{"compound": "ZnCs3Br5", "space_group": "No. 140", "system": "ε_biax = -3% in the (001) plane", "method": "r2SCAN", "V/N [Å^3/atom]": 38.4}
{"compound": "Ge3P4", "space_group": "No. 159", "method": "PBEsol", "V/N [Å^3/atom]": 21.3}
{"compound": "ordered Al0.75In0.25N", "space_group": "No. 139", "system": "ε_[001] = +2.4%, uniaxial", "method": "SevenNet-l3i5 (machine-learned potential)", "V/N [Å^3/atom]": 9.8}
{"compound": "nevskite (bismuth monoselenide)", "method": "PBE+D3(BJ)", "V/N [Å^3/atom]": 29.1, "lab value": "BiSe (Fm-3m): volume = 26.87 Å³/atom (diffraction)"}
{"compound": "cubic BaTiO3", "space_group": "Pm-3m", "system": "at 2 GPa", "method": "PET-MAD-S 1.6 (machine-learned potential)", "V/N [Å^3/atom]": 12.6, "lab value": "BaTiO3 (Pm-3m) at ambient pressure: volume = 13.14 Å³/atom (298 K, diffraction)"}
{"compound": "Ni3PdGeSi3", "space_group": "No. 6", "system": "ε_biax = +1% in the (100) plane", "method": "PBEsol", "V/N [Å^3/atom]": 13.0}
{"compound": "ordered In0.25Al0.75As0.25Sb0.75", "space_group": "No. 160", "method": "PBE", "V/N [Å^3/atom]": 30.0}
{"compound": "Cd2AsI", "space_group": "No. 187", "system": "under 0.5 GPa", "method": "MACE-MPA-0 (machine-learned potential)", "V/N [Å^3/atom]": 28.2}
{"compound": "Co", "space_group": "Fm-3m", "method": "r2SCAN+rVV10", "V/N [Å^3/atom]": 10.7, "lab value": "volume = 11.13 Å³/atom (diffraction)"}
{"compound": "tin dioxide", "space_group": "No. 61", "method": "MACE-MPA-0 (machine-learned potential)", "V/N [Å^3/atom]": 13.1, "lab value": "SnO2 (P42/mnm): volume = 11.92 Å³/atom (diffraction)"}
{"compound": "MgSnSe2", "space_group": "P4/nmm", "method": "rVV10", "V/N [Å^3/atom]": 29.4}
{"compound": "L12 FePt3", "method": "LDA", "remark": "not the ground state", "V/N [Å^3/atom]": 14.0, "lab value": "volume = 14.42 Å³/atom (diffraction)"}